DFT results

Compound	Symmetry	Case	Method	Remark	Result	lab value
Al4P2AsSb	Pmm2	at 1 GPa	PET-OMAD-S+D3(BJ) (machine-learned potential)	-	V/N 22.0 Å³ per atom	-
CdI2-type SiS2	P-3m1	uniaxial strain ε = -1% along [11-20]	HSE06+D3	-	calculated energy gap 2.17 eV	-
ordered Rb0.5Na0.5MgAs	P4mm	-	PET-OMat-S (machine-learned potential)	-	Voigt–Reuss–Hill shear modulus 11.77 GPa; Young's modulus (Voigt–Reuss–Hill average) 28.62 GPa; single-crystal elastic constant C11 61.33 GPa; single-crystal elastic constant C12 6.23 GPa; single-crystal elastic constant C13 11.56 GPa; single-crystal elastic constant C33 12.03 GPa	-
Ag1 Pd1 Sc1 Zn1	F-43m	-	HSE03+SOC	-	V/N 16.9 Å³ per atom	-
L12-ordered CoPt3	-	(001)-plane biaxial strain: -3%	DFT-r2SCAN	-	V/N 14.1 Å³ per atom	unstrained CoPt3 (Pm-3m): volume 14.06 Å³/atom (diffraction)
Ge1 Ta2 Ti3	R-3m	-	PBEsol+DMFT	-	maximum dynamically screened moment of a d shell in the paramagnetic state 0.242 Bohr magnetons; max. instantaneous d moment 1.654 Bohr magnetons; quasiparticle mass renormalisation 1.170	-
Cr5 Ti1	C2/m	-	DFT-PBEsol	-	ΔE_f 0.00 eV atom⁻¹	-
Al1 Ga6 Sb7	R3m	-	DFT-PBEsol	-	B_0 52 GPa	-
Al2 Ru1	I4/mmm	-	DFT-PBEsol	-	D(E) averaged from about 0.4 eV below to about 0.4 eV above E_F 0.227 states/eV per atom	-
Al1 Mo1 Nb1 Rh1	P4mm	-	DFT-r2SCAN	-	in-plane ρλ product 8.765 10⁻¹⁶ Ω m²; ρλ figure of merit for c-axis transport 14.97 10⁻¹⁶ Ω m²	-
chalcopyrite CuAlSe2	I-42d	-	Hartree-Fock	-	calculated energy gap 9.14 eV	band gap 2.67 eV (direct)
MoPd3	P63/mmc	-	DFT-r2SCAN	-	e-ph resistivity at room temperature (I ∥ ab) 13.66 uOhm cm; ρ_ph(300 K) along c 99.33 uOhm cm; electron-phonon coupling constant λ 0.370; electron mean free path (EMFP) at room temperature 6.091 nm	-
Nb2WB6	R-3m	-	DFT-HSE06	without LO-TO splitting	highest-frequency Γ mode without LO–TO splitting 860 cm⁻¹	-
Cs2 Mg1 Pb1 S4	I-42m	-	DFT-HSE06	-	calculated energy gap 2.58 eV	-
Al1 Cu1 Li1 Sc1	F-43m	-	MACE-MPA-0 (machine-learned potential)	-	Voigt–Reuss–Hill shear modulus 61.31 GPa; Young's modulus (Voigt–Reuss–Hill average) 144.2 GPa; single-crystal elastic constant C11 134.6 GPa; single-crystal elastic constant C12 43.88 GPa; single-crystal elastic constant C44 75.01 GPa; ν_H 0.176	-
In3 Mg3 Pd1 Rh2	P-62m	-	PET-OMat-S (machine-learned potential)	-	ΔE_f -0.42 eV atom⁻¹	-